r²SCAN gives Eu2RuRh4B4 in Fmmm, #69 a net moment of 1.19 μB/atom.
r²SCAN predicts that La2InGa2 in P4/mbm, #127 has a density of 6.67 g/cm³, an energy above competing phases of 34 meV/atom, a cohesive energy of 3.90 eV/atom and a states at Fermi level of 0.70 per eV per atom.
r²SCAN+rVV10 predicts that Cs2PtBi2 in Cmcm, #63 has a density of 6.63 g/cm³, an energy above competing phases of 138 meV/atom, a cohesive energy of 2.90 eV/atom and a states at Fermi level of 0.79 per eV per atom.
HSEsol gives RbAuSe2 in Pmmm, #47 a net moment of 0.00 μB/atom.
r²SCAN predicts that MnPt6In in Fm-3m, #225 has a largest atomic moment of 4.19 μB, a magnetisation of 0.00 T, a size of the spin polarisation at Fermi level of 0.0 % and a lead of parallel spins over the best other order of -61 meV per magnetic atom.
r²SCAN gives AgCdVO4 in I-4, #82 a density of 4.71 g/cm³ and a cohesive energy of 4.51 eV/atom.
r²SCAN predicts that FeVO4 in F-43m, #216 has a volume of 22.9 Å³/atom. Measurements on FeVO4 (Cmcm) find a volume of 11.86 Å³/atom (diffraction).
r²SCAN+rVV10 gives PdICl in P-1 an energy of formation of -0.45 eV/atom.
r²SCAN+rVV10 gives Nb2SeI6 in C2/c, #15 a volume of 36.5 Å³/atom.
r²SCAN gives Cs2PdF6 in Fm-3m a shear modulus of 7 GPa and a Young's modulus of 19 GPa.
r²SCAN predicts that RhNbO4 in C2/m, #12 (NM calculation) has an energy of formation of -2.03 eV/atom.
r²SCAN gives MnSe in P6_3mc, #186 a volume of 25.0 Å³/atom. When it is measured, the volume is 24.70 Å³/atom (diffraction).
r²SCAN predicts that RuSn2 in I4/mcm, #140 has a mismatch between the filled Ru d states and palladium's of 0.26 eV.
r²SCAN gives TiCuAl in Cmcm, #63 (NM calculation) a volume of 14.3 Å³/atom.
r²SCAN gives TaNbOs in Cmmm, #65 a density of 15.60 g/cm³, an energy above competing phases of -20 meV/atom, a cohesive energy of 7.86 eV/atom and a states at Fermi level of 0.33 per eV per atom.
r²SCAN predicts that OsV2O6 in P-42_1m, #113 has a density of 7.10 g/cm³, a cohesive energy of 5.94 eV/atom and a states at Fermi level of 0.12 per eV per atom.
HSE predicts that Ba3Cu2S2F4 in Cmmm has a theoretical least direct gap of 2.38 eV.
r²SCAN gives Ti5GeTe2 in I4/mcm, #140 an energy of formation of -0.63 eV/atom.
r²SCAN+rVV10 predicts that RbLi2Br3 in Cmc2_1, #36 has a net moment of 0.00 μB/atom.
GGA-PBE gives Ce3Te in Pm-3m, #221 a largest atomic moment of 0.77 μB, a magnetisation of 0.29 T, a size of the spin polarisation at Fermi level of 24 % and a lead of parallel spins over the best other order of 19 meV per magnetic atom.
HSE predicts that K3Ba3Bi2Sb in P-62m, #189 has a theoretical least direct gap of 0.91 eV.
r²SCAN+rVV10 predicts that ZrOTe in R-3m, #166 has a volume of 20.3 Å³/atom.
r²SCAN gives AgTaO3 in I4/mcm, #140 a density of 9.21 g/cm³, an energy above competing phases of 3 meV/atom and a cohesive energy of 6.10 eV/atom. In experiments on AgTaO3 (perovskite type), the density is 9.244 g/cm³ (X-ray cell volume).
r²SCAN gives TlSrLaCuO5 in Aem2, #39 a theoretical band gap of 0.67 eV.
r²SCAN+rVV10 predicts that LaFeSi in P4/nmm, #129 has a volume of 20.3 Å³/atom.
r²SCAN gives Y4RhC2O in P63/mmc an energy of formation of -1.18 eV/atom.
r²SCAN+U+rVV10 predicts that NbVCl4 in P2/c, #13 has a largest atomic moment of 2.34 μB, a magnetisation of 0.00 T and a lead of parallel spins over the best other order of -207 meV per magnetic atom.
r²SCAN+rVV10 gives Cu2IO6 in P4_2/mnm, #136 an energy of formation of -0.51 eV/atom.
r²SCAN gives matlockite-type BaClF in P4/nmm an energy of formation of -3.64 eV/atom.
GGA-PBE gives ThCr2Si2-type SrCo2Si2 in I4/mmm, #139 a density of 5.23 g/cm³, an energy above competing phases of -1 meV/atom, a cohesive energy of 4.68 eV/atom and a states at Fermi level of 0.38 per eV per atom.
DD-r²SCANH with spin-orbit coupling predicts that BaSrZnWO6 in F-43m, #216 has an excess of the least direct gap over the band gap by DD-r2SCANH of 0.16 eV.
r²SCAN+U, with Eu³⁺ and U = 5 eV predicts that Eu4B2O9 in P-1 (U: 5, valence: 3) has a position of the highest filled 4f level by r2SCAN+U of -3.4 eV and a position of the lowest empty 4f level by r2SCAN+U of 2.4 eV.